Simulation summary

compound  space group  system  experiment  method  result
indium gallium phosphide In5GaP6  P3m1, #156  -1% biaxial strain in the (0001) plane  -  DFT (r2SCAN)  lattice constant a 4.071 Å; length of lattice vector c 20.43 Å; density 4.698 g/cc; average nearest-neighbor distance ⟨dNN⟩ 2.491 Å; minimum first-shell coordination distance d_min of P 2.369 Å; maximum first-shell P–neighbour separation r_max 2.566 Å
InSbO2  R-3m, #166  -  -  DFT (r2SCAN)  lattice constant a 3.312 Å; length of lattice vector c 20.21 Å; density 6.967 g/cc; average nearest-neighbor distance ⟨dNN⟩ 2.221 Å
Mn6Cd4TeS3Se6  Pm, #6  spins ferromagnetic  -  DFT (r2SCAN)  lattice constant a 7.316 Å; lattice parameter b 4.228 Å; length of lattice vector c 17.31 Å; density 4.626 g/cc; average nearest-neighbor distance ⟨dNN⟩ 2.525 Å; lattice angle β of the conventional cell 97.96 °
C3H12AlN  R3m, #160  -  -  r2SCAN+rVV10  lattice constant a 9.133 Å; density 0.944 g/cc; average nearest-neighbor distance ⟨dNN⟩ 1.235 Å
SnSi4O9  C2, #5  at 3 GPa  -  hybrid DFT (HSE06)  lattice constant a 7.016 Å; lattice parameter b 11.00 Å; length of lattice vector c 4.335 Å; density 4.079 g/cc; average nearest-neighbor distance ⟨dNN⟩ 1.671 Å; minimum first-shell coordination distance d_min of O 1.597 Å
C7H5P  Pc, #7  -  -  HSE06+D3  lattice constant a 4.023 Å; lattice parameter b 5.774 Å; length of lattice vector c 13.96 Å; density 1.235 g/cc; average nearest-neighbor distance ⟨dNN⟩ 1.163 Å; lattice angle β of the conventional cell 95.08 °
CS2  Cmce  -  a = 6.344, b = 5.524, c = 8.997 Å (single crystal, 143 K, single-crystal X-ray diffraction, on the paper's own axes), density = 1.554 g/cm³  r2SCAN+rVV10  lattice constant a 6.129 Å; lattice parameter b 5.367 Å; length of lattice vector c 9.207 Å; density 1.670 g/cc; average nearest-neighbor distance ⟨dNN⟩ 1.553 Å; minimum nearest-neighbour distance for C 1.553 Å
ZrSeS  P-4m2, #115  -  -  DFT (r2SCAN)  lattice constant a 7.550 Å; length of lattice vector c 10.63 Å; density 4.432 g/cc; average nearest-neighbor distance ⟨dNN⟩ 2.601 Å; minimum first-shell coordination distance d_min of Zr 2.549 Å; maximum first-shell Zr–neighbour separation r_max 2.726 Å
ordered ZrSe1.2Te0.8  P-3m1, #164  -0.5% biaxial strain in the (0001) plane  -  r2SCAN+rVV10  lattice constant a 3.839 Å; length of lattice vector c 32.32 Å; density 5.798 g/cc; average nearest-neighbor distance ⟨dNN⟩ 2.758 Å; minimum first-shell coordination distance d_min of Se 2.674 Å; maximum first-shell Se–neighbour separation r_max 2.705 Å
CN  Pnnm, #58  at 8 GPa  CN (Pnnm): a = 3.935 Å (single crystal, synchrotron single-crystal XRD, on the paper's own axes)  hybrid DFT (HSE06)  lattice constant a 3.887 Å; lattice parameter b 5.209 Å; length of lattice vector c 2.346 Å; density 3.638 g/cc; average nearest-neighbor distance ⟨dNN⟩ 1.416 Å; minimum first-shell coordination distance d_min of N 1.416 Å
Bi2GeO5  Cmc2_1, #36  -  a = 15.667, b = 5.493, c = 5.376 Å (diffraction, on the paper's own axes)  DFT (r2SCAN)  lattice constant a 15.73 Å; lattice parameter b 5.521 Å; length of lattice vector c 5.399 Å; density 8.081 g/cc; average nearest-neighbor distance ⟨dNN⟩ 1.962 Å
AgBGeO4  I-4, #82  -  -  hybrid DFT (HSE06)  lattice constant a 4.875 Å; length of lattice vector c 7.066 Å; density 5.049 g/cc; average nearest-neighbor distance ⟨dNN⟩ 1.641 Å
cobalt zinc silicide Co4ZnSi3  R3, #146  -1.6% biaxial strain in the (0001) plane  -  DFT (r2SCAN)  lattice constant a 6.130 Å; length of lattice vector c 7.935 Å; density 7.435 g/cc; average nearest-neighbor distance ⟨dNN⟩ 2.263 Å; minimum first-shell coordination distance d_min of Zn 2.390 Å; maximum first-shell Zn–neighbour separation r_max 2.712 Å
Hg3SeTe2  I-4m2, #119  -  -  DFT-PBEsol  lattice constant a 4.538 Å; length of lattice vector c 19.07 Å; density 7.912 g/cc; average nearest-neighbor distance ⟨dNN⟩ 2.752 Å; minimum first-shell coordination distance d_min of Te 2.810 Å; maximum first-shell Te–neighbour separation r_max 2.812 Å
Al3InAsSb3  Amm2, #38  -  -  DFT (r2SCAN)  lattice constant a 4.363 Å; lattice parameter b 8.687 Å; length of lattice vector c 12.31 Å; density 4.528 g/cc; average nearest-neighbor distance ⟨dNN⟩ 2.592 Å
Al4NAs3  Amm2  at 4 GPa  -  DFT-PBEsol  lattice constant a 3.702 Å; lattice parameter b 7.540 Å; length of lattice vector c 10.48 Å; density 3.934 g/cc; average nearest-neighbor distance ⟨dNN⟩ 2.161 Å